First-principles data

| Formula | Symmetry | Theory | Atomic volume [Å³ per atom] | expt. |
|---|---|---|---|---|
| ordered AgIn0.5Ga0.5TeSe | C2, monoclinic | r²SCAN+rVV10 | 29 | - |
| tantalum telluride (TaTe3) | Cmcm, orthorhombic | rev-vdW-DF2 | 27 | - |
| gadolinium tin iodide (Gd2SnI2) | P-3m1, trigonal | r²SCAN+rVV10 | 36 | - |
| thorium mercury carbide (Th3Hg2C) | Pmmn, orthorhombic | r2SCAN meta-GGA | 25 | - |
| chalcopyrite TlCuS2 | I-42d, tetragonal | r2SCAN meta-GGA | 22 | volume = 21.87 Å³/atom (diffraction) |
| juangodoyite Na2Cu(CO3)2 | - | r²SCAN+U | 12 | volume = 11.52 Å³/atom (120 K, diffraction) |
| K2Er2B2TeO10 | P21/c, monoclinic | r2SCAN meta-GGA | 12 | - |
| strontium arsenate | R-3m, rhombohedral | r2SCAN meta-GGA | 14 | - |
| intermetallic Sr7Pd5 | C2/m, monoclinic | r2SCAN meta-GGA | 32 | - |
| lanthanum molybdenum oxide (La3Mo2O10) | P1, triclinic | r²SCAN+U | 14 | - |
| Cu2HgSiSe4 | Pmn21, orthorhombic | HSE06 hybrid DFT | 23 | - |
| intermetallic Tl5Pb4 | I4/mmm, tetragonal | r2SCAN meta-GGA | 31 | - |